First-principles data

CuInHf₂O₆ (space group P4/mmm) by SevenNet-l3i5 (machine-learned potential) → volume 13.5 Å³/atom
ZrSnS₂Se₂ (space group Pm) by LDA (remark: without LO-TO splitting) → top optical phonon 330 cm-1
Na₆BiSbO₈ (space group P2) by GGA-PBEsol → shortest distance from O to its first shell of neighbours 1.963 Å, longest distance from O to its first shell of neighbours 2.527 Å
NbW (space group Cmmm), +0.75% uniaxial deformation along [010] by optB88-vdW (remark: without LO-TO splitting) → top optical phonon 226 cm-1
Y₂Ni₃AsCl (space group R3m) by MACE-MPA-0 (machine-learned potential) → volume 18.0 Å³/atom
SnC3Si (space group R3m) by GGA-PBE → mean electron mass 0.18 m_e
Cr₂₁Ga₂C₆ (space group Fm3̄m) by GGA-PBE → volume 10.3 Å³/atom
Ir₃Co₂Al₅ (space group C2/m) by PET-OMat-S (machine-learned potential) (remark: without LO-TO splitting) → top optical phonon 372 cm-1
ScMn₆Sn₆ (space group P6/mmm) by GGA-PBE → largest spin moment on one atom 2.340 μB; vs experiment: ordered moment 2.15 μB (for Mn, roughly, at 2 K, by neutron diffraction)
wurtzite-derived zinc silicon nitride, +0.5% uniaxial deformation along [100] by HSE06@PBE → computed band gap 4.87 eV
ordered Sc₀.₈In₀.₂N (space group R3̄m) by GGA-PBEsol (remark: without LO-TO splitting) → top optical phonon 639 cm-1
Cs₂YAuCl₆ (space group Fm3̄m) by WC (remark: doubtful: it includes the strain energy of another functional's geometry) → energy of formation -1.89 eV/atom
ordered WS₁.₂₅Te₀.₇₅ (space group Cm), (100) in-plane biaxial strain of -3.6% by PBE+D3(BJ) → volume 18.9 Å³/atom
rock-salt lead sulfide, geometry optimized from Pmmn by GGA-PBEsol → bulk modulus 60 GPa; vs experiment: bulk modulus 52.88 GPa (galena, 298 K)
ordered SrHf₀.₅Zr₀.₅O₃ (space group Pmm2) by GGA-PBEsol → longest distance from O to its first shell of neighbours 2.133 Å
Hf₃Zn (space group Pmm2) by vdW-DF-cx → volume 19.7 Å³/atom
ordered Sc₀.₅Ga₀.₅N (space group R3̄m), +0.75% uniaxial deformation along [0001] by MACE-MPA-0 (machine-learned potential) → energy relative to the unstrained cell 0.633 meV/atom, uniaxial stress, positive in tension 2.574 GPa
In2TeSe (space group R3m) by PBE+D3(BJ) → bulk modulus 25 GPa
HgGeSe2, sheet by r²SCAN+rVV10 (remark: doubtful) → electron affinity 5.56 eV
MnFePtCo (space group P4mm) by TPSS → net moment 2.21 μB/atom
Pd2TeSeS2, sheet, +1% biaxial strain in its plane by PBE0@PBE → computed smallest direct gap 2.982 eV
ScN (scandium nitride) (space group Fm3̄m), same cell size and shape as TiN by SevenNet-l3i5 (machine-learned potential) → longitudinal speed of sound in a polycrystal 11.79 km/s, transverse speed of sound in a polycrystal 6.487 km/s, elastic Debye temperature 1013 K; vs experiment: unstrained ScN (Fm-3m): Debye temperature 721 K
TmNiBi (space group F4̄3m) by GGA-PBEsol → net moment 0.56 μB/atom
ordered Cd₀.₁₂₅Hg₀.₂₅Zn₀.₆₂₅Se (space group Pm) by LDA → mean distance from the Se site to its 4 nearest neighbours 2.498 Å